Task: estimate the PET-MAD-S 1.6 (machine-learned potential) result for Mg3SeTe2 [P3m1, No. 156].
Answer: bulk modulus 39 GPa

Q: What does PET-MAD-S 1.6 (machine-learned potential) give for Ga3PAsSb [P3m1, No. 156] (keeping the In3PAsSb lattice)?
A: The bulk modulus is 24 GPa.

Task: estimate the PBE+D4 result for simple cubic Bi [Pm-3m].
Answer: bulk modulus 52 GPa
In experiments on Bi (R-3m), the bulk modulus is 31.5 GPa (300 K).

Q: What does r2SCAN+rVV10 give for yttrium hexaboride [Pm-3m, No. 221]?
A: The bulk modulus is 181 GPa.
Measurements on it find a bulk modulus of 165.9 GPa (cubic CaB6-type, 300 K, synchrotron X-ray diffraction in diamond anvil cell).